Relaxed structures from a DFT study of interstitial Fe in Sb2Te3 (R-3m)

They can include metastable forms and reference structures, such as a clean host or a free molecule. Learned potentials proposed many of the starting structures, and made any amorphous part.

A periodic cell (FeSb20Te30, charge +3, net moment 5 μB), relaxed in HSE06:
51
Lattice="10.7161 -3.7122 0 -4.2864 2.4748 -10.3073 0 14.8487 0" pbc="T T T"
Te -4.256 2.49 -10.279
Te -0.033 9.864 -10.29
Te 2.126 13.619 -10.27
Te 4.311 2.579 -10.243
Sb 2.3 1.392 -8.5
Sb -2.158 8.423 -8.503
Sb 4.127 12.493 -8.535
Sb 6.4 8.642 -8.42
Sb -2.157 16.126 -8.382
Sb 0.032 4.915 -8.34
Sb 2.101 8.633 -8.284
Sb 0.004 12.313 -8.274
Sb 6.438 1.201 -8.24
Sb 4.305 5.02 -8.229
Te 4.254 0.038 -6.684
Te -0.039 7.399 -6.675
Te -2.189 11.039 -6.684
Te 2.133 11.15 -6.674
Te 6.387 11.118 -6.688
Te -2.142 3.713 -6.636
Te 2.154 3.749 -6.638
Te 6.436 3.732 -6.62
Te 4.277 7.497 -6.611
Te 0.042 14.871 -6.635
Fe -2.142 13.582 -5.891
Te 6.476 -1.215 -3.667
Te 0.018 2.449 -3.679
Te 4.316 2.463 -3.69
Te 8.587 2.454 -3.698
Te 2.189 6.176 -3.708
Te 6.426 6.153 -3.671
Te 4.279 9.878 -3.687
Te 2.17 13.583 -3.697
Te 0.019 9.892 -3.638
Te 8.559 9.944 -3.304
Sb 2.163 1.203 -2.086
Sb 0.061 5.027 -2.11
Sb 4.267 12.415 -2.099
Sb 6.427 1.297 -1.976
Sb 4.306 4.933 -1.958
Sb 8.581 4.949 -1.995
Sb 6.287 8.574 -1.953
Sb 2.117 8.674 -1.986
Sb 8.568 -2.299 -1.916
Sb 0.077 12.278 -1.795
Te 4.291 -0.012 -0.012
Te 2.138 3.663 -0.011
Te 6.433 3.714 -0.005
Te -0.013 7.397 -0.035
Te 8.574 7.411 -0.029
Te 2.183 11.12 -0.007

A periodic cell (FeSb20Te30, charge +2, net moment 4 μB), relaxed in HSE06:
51
Lattice="10.7161 -3.7122 0 -4.2864 2.4748 -10.3073 0 14.8487 0" pbc="T T T"
Te -0.017 9.917 -10.273
Te 2.153 13.655 -10.253
Sb 6.489 8.661 -8.533
Sb 2.107 8.728 -8.408
Sb 4.271 12.379 -8.353
Sb -2.079 16.107 -8.398
Sb 6.417 1.171 -8.349
Sb 2.168 1.284 -8.308
Sb 4.317 4.935 -8.312
Sb 0.006 4.993 -8.335
Sb -2.193 8.572 -8.309
Sb 0.069 12.466 -8.33
Te 4.277 0.023 -6.661
Te -2.148 3.719 -6.686
Te 6.402 3.692 -6.657
Te 2.145 3.769 -6.659
Te -0.035 7.462 -6.675
Te 4.315 7.463 -6.695
Te 6.442 11.092 -6.702
Te -2.193 11.18 -6.711
Te 2.115 11.177 -6.669
Te 0.003 14.906 -6.657
Fe 6.438 8.63 -5.153
Te 6.453 -1.17 -3.652
Te -0.009 2.459 -3.672
Te 8.577 2.492 -3.672
Te 2.142 6.168 -3.67
Te 0.04 9.895 -3.663
Te 2.173 13.609 -3.663
Te 4.283 2.508 -3.644
Te 6.419 6.266 -3.612
Te 4.357 9.886 -3.622
Te 8.526 9.893 -3.638
Sb 8.548 -2.385 -1.963
Sb 2.129 1.241 -2.003
Sb 6.423 1.333 -1.986
Sb -0.027 4.949 -2.042
Sb 8.621 4.967 -1.958
Sb 2.101 8.616 -2.004
Sb 0.041 12.35 -1.971
Sb 4.338 12.505 -1.996
Sb 4.211 4.963 -1.907
Sb 6.4 8.705 -1.794
Te -0.009 7.428 -0.082
Te 2.152 11.156 -0.051
Te 10.708 -3.707 -0.008
Te 4.29 0.017 -0.016
Te 8.572 0.014 -0.019
Te 2.136 3.729 -0.014
Te 6.435 3.754 -0.006
Te 8.576 7.442 -0.003

A periodic cell (FeSb20Te30, charge +1, net moment 3 μB), relaxed in HSE06:
51
Lattice="10.7161 -3.7122 0 -4.2864 2.4748 -10.3073 0 14.8487 0" pbc="T T T"
Te 2.162 6.22 -10.301
Te 0.015 9.919 -10.269
Sb 6.41 8.7 -8.456
Sb 2.153 1.219 -8.38
Sb 2.105 8.74 -8.362
Sb 0.002 12.428 -8.38
Sb 4.27 12.379 -8.365
Sb -2.126 16.106 -8.367
Sb 6.433 1.199 -8.341
Sb 4.32 4.936 -8.268
Sb 0.044 4.984 -8.335
Sb -2.136 8.656 -8.344
Te 4.269 -0.002 -6.691
Te -2.14 3.723 -6.679
Te 2.151 3.744 -6.665
Te 6.42 3.685 -6.652
Te -0.015 7.473 -6.664
Te 6.407 11.138 -6.678
Te -2.184 11.185 -6.684
Te 2.098 11.197 -6.681
Te -0.012 14.892 -6.688
Te 4.336 7.491 -6.624
Fe 6.46 8.582 -4.912
Te 8.595 2.489 -3.651
Te 6.463 6.065 -3.736
Te 2.164 6.175 -3.65
Te 0.041 9.879 -3.666
Te 8.625 9.936 -3.739
Te 4.251 9.95 -3.716
Te 2.167 13.627 -3.657
Te 6.444 -1.175 -3.634
Te -0.003 2.484 -3.642
Te 4.288 2.502 -3.617
Sb 6.419 8.679 -2.129
Sb 2.113 1.257 -1.965
Sb -0.009 4.978 -2.002
Sb 8.603 4.977 -1.964
Sb 2.099 8.639 -1.958
Sb 0.014 12.36 -1.988
Sb 4.304 12.477 -1.975
Sb 8.542 -2.367 -1.936
Sb 6.422 1.327 -1.949
Sb 4.236 4.946 -1.904
Te 10.704 -3.706 -0.023
Te 4.286 0.021 -0.009
Te 8.583 0.022 -0.006
Te 2.154 3.732 -0.006
Te 0.011 7.442 -0.033
Te 8.566 7.441 -0.031
Te 2.131 11.159 -0.043
Te 6.42 11.152 0.001

A periodic cell (FeSb20Te30, net moment 2 μB), relaxed in HSE06:
51
Lattice="10.7161 -3.7122 0 -4.2864 2.4748 -10.3073 0 14.8487 0" pbc="T T T"
Te -2.155 6.194 -10.303
Te 2.181 6.229 -10.286
Fe 4.538 7.375 -8.95
Sb 6.456 1.167 -8.39
Sb 0.046 4.946 -8.381
Sb -2.175 8.647 -8.365
Sb 4.294 12.341 -8.389
Sb 0.024 12.401 -8.37
Sb -2.106 16.117 -8.403
Sb 2.15 1.198 -8.324
Sb 4.317 4.713 -8.333
Sb 6.688 8.812 -8.221
Sb 2.006 8.737 -8.109
Te 4.275 -0.036 -6.711
Te -2.132 3.713 -6.714
Te 6.433 3.675 -6.654
Te -0.031 14.864 -6.683
Te 2.108 3.713 -6.636
Te -0.109 7.412 -6.604
Te -2.117 11.117 -6.61
Te 2.084 11.251 -6.597
Te 6.419 11.26 -6.621
Te 4.091 7.549 -6.454
Te 6.439 -1.2 -3.657
Te 0.013 2.445 -3.669
Te 8.6 2.417 -3.729
Te 6.414 6.175 -3.692
Te 8.553 9.831 -3.669
Te 0.012 9.892 -3.749
Te 4.294 9.916 -3.653
Te 4.298 2.462 -3.633
Te 2.162 6.148 -3.631
Te 2.129 13.621 -3.636
Sb 8.595 4.951 -2.183
Sb 8.553 -2.433 -2.025
Sb 2.136 1.236 -1.976
Sb 6.432 1.264 -1.992
Sb -0.005 4.943 -2.01
Sb 6.419 8.646 -1.955
Sb 2.164 8.677 -1.993
Sb -0.072 12.367 -2.001
Sb 4.242 12.379 -1.978
Sb 4.304 4.967 -1.94
Te 8.574 -0.091 -0.05
Te 0.034 7.403 -0.078
Te 4.296 0.021 -0.009
Te 4.226 7.449 -0.043
Te 8.541 7.361 -0.048
Te 6.42 11.125 -0.004
Te 10.694 11.106 -0.02
Te 2.158 11.153 -0.05

A periodic cell (FeSb20Te30, charge +3, net moment 5 μB), relaxed in DD-RSH-CAM:
51
Lattice="10.7161 -3.7122 0 -4.2864 2.4748 -10.3073 0 14.8487 0" pbc="T T T"
Te -4.263 2.488 -10.288
Te 4.328 2.594 -10.255
Te 2.147 6.192 -10.302
Te -0.04 9.857 -10.277
Te -2.078 13.583 -10.296
Te 2.1 13.627 -10.279
Sb 2.289 1.382 -8.497
Sb -2.163 8.432 -8.497
Sb 4.138 12.471 -8.521
Sb 6.387 8.642 -8.419
Sb -2.162 16.137 -8.393
Sb 0.027 4.919 -8.322
Sb 2.109 8.641 -8.279
Sb 0.019 12.301 -8.281
Sb 6.431 1.208 -8.24
Sb 4.302 5.017 -8.222
Te 4.243 0.028 -6.667
Te -2.189 11.004 -6.667
Te 6.34 11.157 -6.691
Te -2.151 3.716 -6.611
Te 2.154 3.743 -6.611
Te 6.428 3.728 -6.596
Te -0.038 7.406 -6.646
Te 4.276 7.489 -6.588
Te 2.145 11.148 -6.637
Te 0.094 14.909 -6.647
Fe -2.144 13.598 -5.9
Te 6.469 -1.208 -3.69
Te 0.012 2.454 -3.702
Te 4.314 2.462 -3.715
Te 8.593 2.454 -3.718
Te 6.431 6.149 -3.697
Te 2.193 6.175 -3.736
Te 0.025 9.884 -3.675
Te 4.29 9.883 -3.713
Te 2.156 13.572 -3.725
Te 8.585 9.94 -3.257
Sb 2.157 1.201 -2.094
Sb 0.061 5.014 -2.106
Sb 4.265 12.414 -2.09
Sb 6.43 1.293 -1.98
Sb 4.299 4.929 -1.974
Sb 8.582 4.946 -2.009
Sb 2.126 8.667 -1.995
Sb 8.558 -2.275 -1.891
Sb 6.279 8.574 -1.95
Sb 0.097 12.274 -1.809
Te 4.291 -0.003 -0.017
Te 2.139 3.648 -0.017
Te -0.01 7.399 -0.036
Te 8.565 7.406 -0.024

A periodic cell (FeSb20Te30, charge +2, net moment 4 μB), relaxed in DD-RSH-CAM:
51
Lattice="10.7161 -3.7122 0 -4.2864 2.4748 -10.3073 0 14.8487 0" pbc="T T T"
Te -0.025 9.921 -10.29
Te 2.157 13.659 -10.273
Sb 6.488 8.654 -8.547
Sb 2.109 8.718 -8.382
Sb -2.07 16.12 -8.393
Sb 6.419 1.188 -8.334
Sb 2.163 1.296 -8.286
Sb 4.309 4.926 -8.332
Sb 0.004 4.99 -8.323
Sb -2.195 8.559 -8.316
Sb 4.261 12.387 -8.345
Sb 0.063 12.458 -8.336
Te 4.28 7.447 -6.686
Te 6.447 11.131 -6.698
Te -2.168 11.162 -6.719
Te 4.272 0.024 -6.63
Te -2.148 3.728 -6.649
Te 6.397 3.7 -6.631
Te 2.141 3.769 -6.625
Te -0.031 7.465 -6.643
Te 2.111 11.169 -6.64
Te -0.001 14.901 -6.634
Fe 6.437 8.654 -5.149
Te 6.462 -1.184 -3.679
Te 0.003 2.46 -3.7
Te 4.29 2.494 -3.677
Te 8.585 2.483 -3.703
Te 2.151 6.171 -3.697
Te 0.032 9.903 -3.697
Te 2.172 13.608 -3.691
Te 6.415 6.203 -3.636
Te 4.319 9.912 -3.613
Te 8.575 9.927 -3.643
Sb -0.015 4.947 -2.051
Sb 8.562 -2.388 -1.96
Sb 2.134 1.242 -2.01
Sb 6.431 1.317 -1.995
Sb 8.608 4.965 -1.98
Sb 2.088 8.625 -2.001
Sb 0.029 12.362 -1.98
Sb 4.331 12.51 -1.999
Sb 4.217 4.953 -1.925
Sb 6.39 8.708 -1.766
Te -0.01 7.417 -0.059
Te 10.71 -3.708 -0.005
Te 4.301 0.034 -0.009
Te 8.575 0.02 -0.01
Te 2.129 3.71 -0.011
Te 6.436 3.75 -0.009
Te 8.573 7.442 -0.009
Te 2.163 11.152 -0.036

A periodic cell (FeSb20Te30, net moment 2 μB), relaxed in DD-RSH-CAM:
51
Lattice="10.7161 -3.7122 0 -4.2864 2.4748 -10.3073 0 14.8487 0" pbc="T T T"
Te 0.009 2.496 -10.298
Te -2.155 6.2 -10.3
Te 2.139 13.61 -10.294
Fe 4.486 7.319 -9.112
Sb 6.472 1.17 -8.355
Sb 0.017 4.952 -8.358
Sb -2.157 8.661 -8.357
Sb 0.019 12.422 -8.383
Sb 4.293 12.38 -8.374
Sb -2.106 16.111 -8.381
Sb 2.139 1.2 -8.322
Sb 4.304 4.601 -8.263
Sb 6.694 8.848 -8.164
Sb 2 8.806 -8.021
Te 4.282 -0.035 -6.683
Te -2.141 3.714 -6.658
Te 2.094 3.725 -6.576
Te 6.437 3.669 -6.594
Te -0.122 7.429 -6.558
Te -2.112 11.128 -6.581
Te 6.429 11.299 -6.571
Te -0.031 14.874 -6.648
Te 4.139 7.628 -6.454
Te 2.065 11.314 -6.546
Te 8.573 2.398 -3.766
Te 0.032 9.885 -3.759
Te 6.437 -1.227 -3.684
Te 0.03 2.389 -3.742
Te 2.163 6.126 -3.71
Te 6.401 6.176 -3.716
Te 8.576 9.805 -3.717
Te 4.298 9.94 -3.69
Te 4.31 2.462 -3.649
Te 2.135 13.621 -3.648
Sb 8.58 4.942 -2.212
Sb 0 4.917 -2.076
Sb 8.572 -2.431 -2.041
Sb 2.149 1.239 -1.996
Sb 6.433 1.254 -1.968
Sb 2.155 8.672 -2.011
Sb 6.417 8.65 -1.996
Sb -0.073 12.358 -1.999
Sb 4.276 12.383 -2.004
Sb 4.275 4.971 -1.95
Te 8.579 -0.1 -0.058
Te 0.08 7.337 -0.13
Te 8.53 7.392 -0.061
Te 6.427 3.727 -0.004
Te 4.238 7.448 -0.028
Te 2.136 11.128 -0.015
Te 10.696 11.116 -0.01

A periodic cell (FeSb20Te30, charge +1, net moment 3 μB), relaxed in DD-RSH-CAM with forces of up to 0.10 eV/Å left:
51
Lattice="10.7161 -3.7122 0 -4.2864 2.4748 -10.3073 0 14.8487 0" pbc="T T T"
Te -2.148 6.188 -10.304
Te -0.024 9.92 -10.284
Te 2.147 13.66 -10.275
Sb 6.47 8.677 -8.535
Sb 4.309 4.917 -8.368
Sb 0.008 4.982 -8.365
Sb 2.095 8.72 -8.361
Sb 4.251 12.388 -8.363
Sb -2.069 16.111 -8.398
Sb 6.434 1.185 -8.347
Sb 2.18 1.293 -8.254
Sb -2.184 8.582 -8.331
Sb 0.042 12.459 -8.338
Te -2.134 3.723 -6.67
Te 6.403 3.684 -6.665
Te 4.291 7.443 -6.703
Te -0.033 7.451 -6.664
Te 6.433 11.133 -6.718
Te -2.182 11.172 -6.714
Te 4.284 0.014 -6.635
Te 2.145 3.768 -6.635
Te 2.105 11.185 -6.644
Te -0.011 14.897 -6.635
Fe 6.42 8.66 -5.128
Te 6.47 -1.173 -3.659
Te 0.004 2.455 -3.681
Te 4.296 2.493 -3.664
Te 8.598 2.482 -3.692
Te 2.156 6.174 -3.688
Te 0.038 9.878 -3.693
Te 2.171 13.618 -3.678
Te 6.428 6.206 -3.613
Te 4.322 9.906 -3.617
Te 8.562 9.921 -3.628
Sb 2.127 1.246 -1.984
Sb 6.427 1.333 -1.982
Sb -0.028 4.95 -2.047
Sb 8.608 4.972 -1.972
Sb 2.084 8.618 -1.987
Sb 0.025 12.359 -1.976
Sb 4.324 12.508 -2.005
Sb 8.557 -2.384 -1.933
Sb 4.225 4.965 -1.938
Sb 6.388 8.719 -1.784
Te -0.004 7.411 -0.059
Te 4.308 0.026 -0.017
Te 8.579 0.017 -0.003
Te 6.442 3.758 -0.005
Te 8.575 7.441 -0.016
Te 2.164 11.15 -0.043
Te 0 14.834 -0.022
